Computed values

## MoSeS in No. 187
DFT (PBE) results
calculated band gap: 0.40 eV
observed: MoSeS (P3m1): band gap = 1.96 eV (film, 1 layer, 13 K, scanning tunnelling spectroscopy)

## Fe4CoNi2 in R-3m
DFT (PBE) results
calculated band gap: 0.00 eV

## CuCrO2 in No. 12, +1% (001) biaxial strain
DFT (PBEsol) results
calculated band gap: 1.21 eV
observed: unstrained CuCrO2 (R-3m): band gap = 3.2 eV

## PbCuTiO4 in No. 107
LDA+U results
calculated band gap: 0.00 eV

## Ni5AuZn6 in No. 47, -1% strain applied along the [100] axis
PW91 results
calculated band gap: 0.00 eV

## VWTaC3 in No. 156
DFT (PBE) results
calculated band gap: 0.00 eV

## NbMo7N8 in No. 156, -3% strain along [0001], no Poisson relaxation
DFT-LDA results
calculated band gap: 0.00 eV

## Mg2SSe in R3m
DFT (PBE) results
calculated band gap: 2.65 eV

## CdCu3SnSiO8 in No. 160, -3% equibiaxial strain in (0001), other strain components zero
HSE06 hybrid DFT results
calculated band gap: 3.16 eV

## NaAgNb2O6 in R3, at 2 GPa
HSE06@PBE results
calculated band gap: 3.89 eV

## Fe2SeTe in No. 99, -3.6% equibiaxial strain in (001), other strain components zero
rev-vdW-DF2 results
calculated band gap: 0.00 eV

## Cu2O in No. 224, +3% (111) biaxial strain
PBE0 results
calculated band gap: 2.64 eV
observed: unstrained Cu2O (Pn-3m): band gap = 2.2 eV (0 K)

## InSb in No. 225, in the InAs lattice
r2SCAN meta-GGA results
calculated band gap: 0.00 eV
observed: unstrained InSb (zincblende, F-43m): band gap = 0.17 eV (300 K)

## Ga2PAs in P-4m2, on the lattice of In2PAs
B3LYP results
calculated band gap: 0.00 eV
observed: unstrained Ga2PAs (alloy, F-43m): band gap = 2.0 eV (300 K)

## HfZr2TiO8 in No. 21, -3% (001) biaxial strain
GW (G₀W₀@PBE) results
calculated band gap: 4.65 eV

## SnSi4C2Ge3 in Cm, +1% biaxial strain in the (001) plane
r2SCAN meta-GGA results
calculated band gap: 0.00 eV

## ScCu2GaO4 in No. 164, at a pressure of 3 GPa
r²SCAN0 results
calculated band gap: 3.64 eV

## rutile SnO2 in No. 136, +2% (001) biaxial strain
DFT (PBEsol) results
calculated band gap: 0.95 eV
observed: SnO2 (P42/mnm): band gap = 3.6 eV (n-type)

## CrBr2 in C2/m, at 1.5 GPa
DFT-LDA results
remark: not the ground state; doubtful: it relaxed to a cell whose proportions differ from the given one's by over 8%
calculated band gap: 0.00 eV

## W3MoO12 in No. 25, +1.6% strain applied along the [010] axis
PBE0@PBE results
calculated band gap: 2.59 eV

## NaLiTaNbO6 in R3, +1.5% biaxial strain in the (0001) plane, other dimensions held
vdW-DF-cx results
calculated band gap: 2.97 eV

## SbVSe4, nanosheet
HSE06 hybrid DFT results
remark: not the ground state
calculated band gap: 0.00 eV

## rock-salt NaBr in Fm-3m, -2.4% biaxial strain in the (001) plane
GW (G₀W₀@PBE) results
calculated band gap: 6.85 eV
observed: unstrained NaBr (NaCl structure, Fm-3m): band gap = 7.5 eV (approximate value)

## BiSeCl in No. 62, in the BiSCl lattice
HSE06@PBE results
calculated band gap: 1.77 eV